DFT results

We ran SevenNet-l3i5 (machine-learned potential) on IrNi$_{5}$ in Cmmm (-2.25% biaxial strain in the (010) plane) (remark: without LO-TO splitting) and found that its highest-frequency Γ mode without LO–TO splitting is 284 cm^-1. We ran MACE-MPA-0 (machine-learned potential) on BeCd$_{2}$Zn$_{5}$Se$_{8}$ in R3m (remark: without LO-TO splitting) and found that its highest-frequency Γ mode without LO–TO splitting is 514 cm^-1. We ran DFT (PBEsol) on WGe$_{2}$ (tungsten digermanide) in I4/mmm (+1.5% uniaxial strain along [100], other dimensions held) and found that its density of states within about 0.2 eV of the Fermi energy is 0.285 states/eV per atom, its average v$_{F}$ is 4.507 10⁵ m/s, its strain energy is 3.495 meV atom⁻¹ and its uniaxial stress (+ tensile, − compressive) is 4.939 GPa. When MgHgS$_{2}$ in Pmc2$_{1}$ is calculated with DFT (PBEsol), the formation energy is -0.80 eV per atom. We ran HISS on RbLiTeBr$_{6}$ in P312 and found that its average volume per atom is 36.7 Å³/atom. We ran DFT (r2SCAN) on CuGeP$_{2}$ in I$\bar{4}$2d and found that its electrical resistivity at 300 K is 31.3 μΩ-cm. When Mo$_{4}$C$_{2}$SiGe in P$\bar{6}$m2 is calculated with DFT (PBEsol), the bulk elastic modulus is 235 GPa. When Ba$_{2}$RuAlO$_{6}$ in Fm$\bar{3}$m (+4.5% shear strain between [110] and [001]) is calculated with hybrid DFT (HSE06) (remark: not the ground state; without LO-TO splitting), the highest-frequency Γ mode without LO–TO splitting is 750 cm^-1. We ran hybrid DFT (HSE06) on L12 HfIr$_{3}$ and found that its average volume per atom is 15.2 Å³/atom. When HfIr3 (Pm-3m) is measured, the volume is 15.13 Å³/atom (diffraction). When SrC$_{6}$ in R$\bar{3}$m is calculated with PET-OMat-S (machine-learned potential), the c$_{44}$ is 58.48 GPa and the Voigt-Reuss-Hill Poisson ratio ν$_{VRH}$ is 0.194. We ran rVV10 on AlGaS$_{2}$ in Cm and found that its formation energy is -0.87 eV per atom. When RbSnP in R3m (on the lattice of KSnP) is calculated with r²SCAN+D3(BJ), the calculated energy band gap is 1.06 eV. When BaMg$_{2}$H$_{6}$ in P4/mmm is calculated with PET-OMAD-S (machine-learned potential), the formation energy is -0.35 eV per atom. When Mo2Ru2CN in Imm2 is calculated with DFT (r2SCAN), the average volume per atom is 11.9 Å³/atom. When Mg$_{4}$ZnS$_{2}$SeTe$_{2}$ in Cm is calculated with DD-RSH-CAM+SOC, the calculated energy band gap is 3.04 eV. When CdZr$_{3}$N in Pmmm is calculated with MACE-MPA-0 (machine-learned potential), the Voigt–Reuss–Hill shear modulus is 44.77 GPa, the isotropic Young's modulus in the Voigt–Reuss–Hill (VRH) scheme is 117.5 GPa, the Voigt-Reuss-Hill Poisson ratio ν$_{VRH}$ is 0.312, the polycrystalline P-wave velocity is 4.813 km s⁻¹, the transverse elastic wave velocity in the polycrystal is 2.514 km s⁻¹ and the elastic Debye temperature θ$_{D}$ is 315.2 K.